Calculated properties

r2SCAN predicts that orthorhombic Pr3BiO4Br4 in Pmm2 has a V/N of 22.0 A^3/atom.

When ZrCu2Zn (Fm-3m) is measured, the volume is 14.75 Å³/atom (diffraction). r2SCAN+rVV10 gives cubic ZrCu2Zn in Fm-3m a V/N of 14.4 A^3/atom.

HSE06 predicts that monoclinic GeNb2O6 in C2/c has a V/N of 12.6 A^3/atom.

r2SCAN+rVV10 predicts that rhombohedral Mn2NbS6 in R-3 has a V/N of 18.6 A^3/atom.